{"formula": "InSO3H", "sg": "P-1, no. 2", "xc": "DD-r2SCANH", "theoretical E_g^dir [eV]": 4.249, "median photon energy of the optical transitions [eV]": 10.81}
{"formula": "Al2SeSCl2", "sg": "Pm, no. 6", "case": "uniaxial strain ∥ [010]: +2.4%", "xc": "GW (G0W0 from HSE06)", "theoretical E_gap [eV]": 5.85}
{"formula": "SbNO", "sg": "I2_12_12_1, no. 24", "case": "uniaxial strain ∥ [001]: -4.5%", "xc": "hybrid DFT (HSE06)", "cell length a [Å]": 5.457, "cell length b [Å]": 5.902, "lattice constant c [Å]": 7.545, "mass per unit volume [g/cm^3]": 4.148, "⟨d_NN⟩ [Å]": 1.920, "distance from nitrogen to the closest atom in its first coordination shell [Å]": 1.918}
{"formula": "TlGaF6", "sg": "R-3, no. 148", "case": "+3% biaxial strain in (0001), no Poisson relaxation", "xc": "DFT (PBEsol)", "remark": "doubtful", "hole effective mass (harmonic mean over directions) [m0]": 3.006}
{"formula": "SrCu3Ge4O12", "sg": "Im-3, no. 204", "case": "ε_biax = -1% in the (001) plane", "xc": "hybrid DFT (HSE06)", "net magnetic moment μ [Bohr magnetons per atom]": 0.15}
{"formula": "ordered Cd0.4Zn0.6S0.2Te0.8", "sg": "R3m, no. 160", "case": "+4.5% shear deformation between [1-100] and [11-20]", "xc": "DFT (r2SCAN)", "theoretical E_gap [eV]": 0.52}
{"formula": "Pb4BiSbBr2", "sg": "P2/m, no. 10", "xc": "hybrid DFT (HSE06)", "remark": "doubtful: it includes the strain energy of another functional's geometry", "heat of formation [eV/atom]": -0.38}
{"formula": "CuAl2-type Cr2B", "case": "pressurized to 3 GPa", "xc": "DFT (LDA)", "average DOS within approximately ±0.2 eV of the Fermi level [states/eV per atom]": 0.846}
{"formula": "antiperovskite La3InN", "case": "ε_biax = +3% in the (001) plane", "xc": "SCAN", "mean atomic volume [Å^3/atom]": 28.0, "experimental value": "unstrained La3InN (Pm-3m): volume = 26.96 Å³/atom (diffraction)"}
{"formula": "CaSnZn2O4", "sg": "Pmm2, no. 25", "xc": "MACE-MPA-0 (machine-learned potential)", "remark": "without LO-TO splitting", "highest phonon wavenumber at q = 0 (without LO–TO splitting) [cm^-1]": 489}
{"formula": "C4O2Se4", "sg": "P21/c", "xc": "r2SCAN+D4", "electron effective mass m* [m0]": 2.35}
{"formula": "MgCdBe2Te4", "sg": "P3m1", "xc": "DFT (r2SCAN)", "isotropic shear modulus μ (Hill approximation) [GPa]": 19.77, "VRH Young's modulus [GPa]": 51.88, "C11 [GPa]": 71.48, "C12 [GPa]": 29.45, "C13 [GPa]": 27.33}
{"formula": "Y6Fe4AgAu", "sg": "I4/mmm", "xc": "hybrid DFT (HSE06)", "remark": "doubtful: it relaxed to a cell whose proportions differ from the given one's by over 8%", "average DOS within approximately ±0.4 eV of the Fermi level [states/eV per atom]": 0.555, "spin polarization ratio near the Fermi energy [%]": -5.31, "maximum local spin moment [Bohr magnetons]": 3.521}
{"formula": "Ta4Ga3Al", "sg": "Pmm2", "case": "+0.5% uniaxial strain along [001]", "xc": "HISS+SOC", "mean atomic volume [Å^3/atom]": 16.1}
{"formula": "Ba3ScO", "sg": "Pm-3m, no. 221", "xc": "TM", "mean atomic volume [Å^3/atom]": 34.0}
{"formula": "YZn2O6", "sg": "P-31m, no. 162", "case": "fixed YMn2O6 cell", "xc": "DFT (PBEsol)", "remark": "doubtful: the cells may be in different spin or electronic states, so their differences needn't come from the stated change", "average DOS within approximately ±0.2 eV of the Fermi level [states/eV per atom]": 1.283}
{"formula": "BaPrAlO4", "sg": "I4mm, no. 107", "xc": "SevenNet-l3i5 (machine-learned potential)", "remark": "doubtful: it relaxed to a cell whose proportions differ from the given one's by over 8%", "wavenumber of the lowest-lying optical phonon at the Brillouin zone centre (negative if imaginary) [cm^-1]": 99.21}
{"formula": "β-Zr", "xc": "DFT (r2SCAN)", "average DOS within approximately ±0.2 eV of the Fermi level [states/eV per atom]": 1.774, "average Fermi velocity [10⁵ m/s]": 4.104}
{"formula": "Ti3Pt3Ge2Si", "sg": "Imm2", "case": "+1.6% biaxial strain in the (001) plane, other dimensions held", "xc": "DFT (r2SCAN)", "hole effective mass (harmonic mean over directions) [m0]": 0.665, "ΔE vs. the undeformed cell [meV atom⁻¹]": 9.541, "mean in-plane stress σ_∥ (positive = tensile) [GPa]": 5.538}
{"formula": "AuTePSe", "sg": "R3m", "xc": "HSEsol", "theoretical E_gap [eV]": 0.30}
{"formula": "Fe2Au5Si", "sg": "Pbam, no. 55", "xc": "DFT (PBEsol)", "remark": "not the ground state", "aggregate compressional wave velocity V_P [km s⁻¹]": 3.516, "speed of sound (shear waves, polycrystal) [km s⁻¹]": 1.160, "Debye temperature from elastic constants [K]": 157.7}
{"formula": "Sn5CdSe6", "sg": "C2/m", "xc": "DFT (r2SCAN)", "remark": "doubtful: the gap is so narrow that the bands may be inverted", "electron effective mass m* [m0]": 0.21}
{"formula": "Pt3PdS8", "sg": "R-3m", "xc": "r2SCAN+D3(BJ)", "remark": "doubtful", "hole effective mass (harmonic mean over directions) [m0]": 1.917}
{"formula": "TaNb6WC4", "sg": "P3m1, no. 156", "xc": "DFT (PBEsol)", "average DOS within approximately ±0.4 eV of the Fermi level [states/eV per atom]": 0.448}